We ran r²SCAN on monoclinic Ga2AlSbTe3 (space group No. 8) and found that its cell volume per atom is 31.4 Å3/atom.
We ran MACE-MPA-0 (machine-learned potential) on orthorhombic dicobalt carbide (space group No. 58) (+2.4% uniaxial strain along [100]) and found that its cell volume per atom is 9.2 Å3/atom. When unstrained Co2C (Pnnm) is measured, the volume is 9.38 Å³/atom (diffraction).
We ran PBEsol on monoclinic YGe (space group No. 11) and found that its cell volume per atom is 22.0 Å3/atom.
We ran r²SCAN on tetragonal AgCuHgGeSe4 (space group No. 82) and found that its cell volume per atom is 24.8 Å3/atom.
We ran r2SCAN+rVV10 on trigonal GeZr2S3Se3 (space group No. 156) and found that its cell volume per atom is 23.1 Å3/atom.
We ran r²SCAN on monoclinic Sr3NF3 (space group No. 11) and found that its cell volume per atom is 18.6 Å3/atom.
We ran LDA on Ag2WS4 (space group I-42m) (+3% uniaxial strain along [100]) and found that its cell volume per atom is 21.8 Å3/atom.
When tetragonal In3SbAs2 (space group No. 119) is calculated with PBEsol+D3(BJ), the cell volume per atom is 29.2 Å3/atom.
We ran Stillinger-Weber (force field) on tetragonal Cd4S3Se (space group No. 115) and found that its cell volume per atom is 25.5 Å3/atom.
We ran PET-MAD-S 1.6 (machine-learned potential) on tetragonal TiSi4C5 (space group No. 82) (+2.4% biaxial strain in the (001) plane) and found that its cell volume per atom is 11.1 Å3/atom.
When orthorhombic Cs2AgAs (space group No. 63) (+3% biaxial strain in the (001) plane) is calculated with PBEsol, the cell volume per atom is 36.2 Å3/atom.
When monoclinic Sn2Pt2S7Te (space group No. 8) is calculated with PBEsol, the cell volume per atom is 22.8 Å3/atom.
We ran PET-OMAD-S (machine-learned potential) on orthorhombic SiSn (space group No. 51) (+3.6% biaxial strain in the (001) plane) and found that its cell volume per atom is 27.5 Å3/atom.
We ran optPBE-vdW on orthorhombic Hf2ZrTi3Nb3Pd3 (space group No. 35) and found that its cell volume per atom is 18.0 Å3/atom.
When Zr2Co2Au (space group Immm) is calculated with HSE06 (remark: doubtful: it relaxed to a cell whose proportions differ from the given one's by over 8%), the cell volume per atom is 17.2 Å3/atom.
When rhombohedral Nb3N (space group No. 167) is calculated with r2SCAN+SOC, the cell volume per atom is 14.9 Å3/atom.
When tetragonal TiAu3 (space group No. 139) is calculated with MACE-MPA-0 (machine-learned potential), the cell volume per atom is 17.4 Å3/atom.
We ran r²SCAN on monoclinic CaInO2Br (space group No. 12) and found that its cell volume per atom is 19.0 Å3/atom.
When tetragonal BaMgAl3 (space group No. 119) (+1% uniaxial strain along [100]) is calculated with PBEsol, the cell volume per atom is 24.6 Å3/atom.
When tetragonal In2GaAlN4 (space group No. 111) (-2% biaxial strain in the (001) plane) is calculated with MS-B86bl, the cell volume per atom is 13.1 Å3/atom.
We ran LDA on hexagonal LiZrNO (space group No. 187) and found that its cell volume per atom is 11.7 Å3/atom.
When tetragonal aluminum phosphate (space group No. 82) is calculated with PET-OMAD-S (machine-learned potential), the cell volume per atom is 15.8 Å3/atom. Experiment gives AlPO4 (P3121) a volume of 12.86 Å³/atom (diffraction).
We ran LDA on hexagonal YPd2Al (space group No. 194) and found that its cell volume per atom is 17.8 Å3/atom.
When orthorhombic Zr4RuCu (space group No. 65) is calculated with MACE-MPA-0 (machine-learned potential), the cell volume per atom is 19.3 Å3/atom.